{"formula": "Zr3SnS8", "sg": "Imm2", "xc": "GFN1-xTB (tight binding)", "remark": "doubtful: it relaxed to a cell whose proportions differ from the given one's by over 8%", "theoretical band gap [eV]": 0.00}
{"formula": "Sr2Pd5Cd5", "sg": "P-6m2", "xc": "SCAN", "theoretical band gap [eV]": 0.00}
{"formula": "antifluorite K2PtCl6", "xc": "LDA", "theoretical band gap [eV]": 1.46}
{"formula": "Sn4SSeTe2", "case": "2D sheet, lattice fixed to that of Ge4SSeTe2", "xc": "HSE06", "theoretical band gap [eV]": 0.00}
{"formula": "θ-Fe3C", "case": "uniaxial strain ∥ [001]: +2%, transverse dimensions constant", "measured": "unstrained Fe3C (Pnma): band gap 0 eV (a metal, no gap)", "xc": "RPBE", "theoretical band gap [eV]": 0.00}
{"formula": "m-HfO2", "case": "uniaxial [010] strain of +1.6%", "measured": "unstrained HfO2 (monoclinic, P21/c): band gap 5.7 eV", "xc": "HSE06+D3(BJ)", "theoretical band gap [eV]": 5.64}
{"formula": "Hf2GeSiTe8", "sg": "Pmmm", "xc": "r²SCAN+rVV10", "theoretical band gap [eV]": 0.00}
{"formula": "cubic Ba2BiTaO6", "sg": "Fm-3m", "measured": "Ba2BiTaO6 (R-3): band gap 3.2 eV (film, 40 nm, optical absorption)", "xc": "HSE06@PBE", "theoretical band gap [eV]": 3.87}
{"formula": "Hf3Ge3N8", "sg": "R3", "xc": "HSE06@PBE", "theoretical band gap [eV]": 2.19}
{"formula": "rutile SnO2", "measured": "band gap 3.6 eV (n-type)", "xc": "GW (G0W0@LDA)", "theoretical band gap [eV]": 2.73}
{"formula": "InGa2B3N6", "sg": "P3m1", "case": "at 1.5 GPa", "xc": "HSE06@PBE", "theoretical band gap [eV]": 1.68}
{"formula": "Mo3ReS8", "case": "sheet, -1% biaxial strain in its plane", "xc": "PBE", "theoretical band gap [eV]": 0.00}